First-principles data

According to PET-OMat-S (machine-learned potential), LiPF6 (R-3) has a volume of 12 Å³/atom.
According to DFT (PBE), B2 TiZn (+1.6% biaxial strain parallel to (001)) has a volume of 16 Å³/atom.
At the MACE-MPA-0 (machine-learned potential) level, GeSb2Se4 (I-4m2) shows a volume of 27 Å³/atom.
At the DFT-LDA level, CSi9 (I-4m2) shows a volume of 18 Å³/atom.
At the Stillinger-Weber (force field) level, Cd7S5Se2 (R3m) shows a volume of 26 Å³/atom.
At the PET-OMat-S (machine-learned potential) level, HfTi4V2N7 (hafnium titanium vanadium nitride) (R3m) shows a volume of 10 Å³/atom.
At the r2SCAN meta-GGA level, Ag2O3 (silver oxide) (Pn-3m) shows a volume of 13 Å³/atom. In the lab, Ag2O3 (Fdd2) shows a volume of 12.36 Å³/atom (diffraction).
At the r2SCAN+D3(BJ)-ATM level, WMoS3Se (P3m1) shows a volume of 19 Å³/atom.
According to DFT (PBEsol), MnFe3Ni4 intermetallic (P2/m) (+0.75% biaxial strain parallel to (001)) has a volume of 11 Å³/atom.
According to PET-OMAD-S (machine-learned potential), CuAlSiSe4 (Aem2) has a volume of 22 Å³/atom.
At the DFT (PBEsol) level, Nb3AsP2 (C2) (+0.8% biaxial strain parallel to (001)) shows a volume of 16 Å³/atom.
According to PBE+D3(BJ), InP (indium phosphide) (P-6m2) has a volume of 21 Å³/atom. When InP (F-43m) is measured, the volume is 25.41 Å³/atom (diffraction).